{"compound": "PdIrGe", "space_group": "P6₃/mmc, No. 194", "method": "PBE", "average DOS within approximately ±0.2 eV of the Fermi level [states/eV per atom]": 0.538}
{"compound": "ordered W₀.₄Mo₀.₆", "space_group": "R3̄m, No. 166", "system": "at 5 GPa", "method": "PBEsol", "average DOS within approximately ±0.2 eV of the Fermi level [states/eV per atom]": 0.770}
{"compound": "Ni2MnIn", "space_group": "Fm-3m", "measured": "ordered moment 3.7 μB (for Mn, 15 K, XMCD)", "method": "LDA", "average DOS within approximately ±0.2 eV of the Fermi level [states/eV per atom]": 0.664, "Fermi-surface average of vF [10⁵ m/s]": 4.389, "near-EF spin polarization [%]": -30.11, "maximum spin magnetic moment on a single atom [μ_B]": 3.169}
{"compound": "ordered Hf₀.₇₅Ti₀.₂₅N", "space_group": "Pm3̄m, No. 221", "method": "r²SCAN", "average DOS within approximately ±0.2 eV of the Fermi level [states/eV per atom]": 0.356}
{"compound": "Re₃B", "space_group": "Cmcm, No. 63", "method": "PBEsol", "average DOS within approximately ±0.2 eV of the Fermi level [states/eV per atom]": 0.564}
{"compound": "InAlPSb", "space_group": "P3m1, No. 156", "method": "LDA", "average DOS within approximately ±0.2 eV of the Fermi level [states/eV per atom]": 0.085}
{"compound": "Co₄VZrSi₄", "space_group": "C2/m, No. 12", "method": "PBEsol", "average DOS within approximately ±0.2 eV of the Fermi level [states/eV per atom]": 0.593, "near-EF spin polarization [%]": 6.46, "maximum spin magnetic moment on a single atom [μ_B]": 0.419}
{"compound": "hcp Ni", "measured": "Ni (Fm-3m): ordered moment 0.6 μB (for Ni, reduced to saturation at 0 K)", "method": "r²SCAN", "average DOS within approximately ±0.2 eV of the Fermi level [states/eV per atom]": 1.505, "Fermi-surface average of vF [10⁵ m/s]": 2.590, "near-EF spin polarization [%]": -80.57, "maximum spin magnetic moment on a single atom [μ_B]": 0.696}
{"compound": "HfTi2MoSi4", "space_group": "Pmmm", "method": "optB86b-vdW", "average DOS within approximately ±0.2 eV of the Fermi level [states/eV per atom]": 0.599}
{"compound": "Sn₃Se₄Te₂", "space_group": "P3̄m1, No. 164", "system": "(0001) plane strained biaxially by +2%", "method": "PBE+D3(BJ)", "remark": "doubtful: the k-mesh, or the interpolation on it, may be too coarse", "average DOS within approximately ±0.2 eV of the Fermi level [states/eV per atom]": 0.302}
{"compound": "LaAs", "space_group": "P6₃/mmc, No. 194", "system": "starting prototype: NiAs", "method": "PBE", "remark": "doubtful", "average DOS within approximately ±0.2 eV of the Fermi level [states/eV per atom]": 0.094}
{"compound": "CoCrS₂Br₂", "system": "nanosheet", "method": "PBEsol", "average DOS within approximately ±0.2 eV of the Fermi level [states/eV per atom]": 0.220, "near-EF spin polarization [%]": 30.25, "maximum spin magnetic moment on a single atom [μ_B]": 2.511}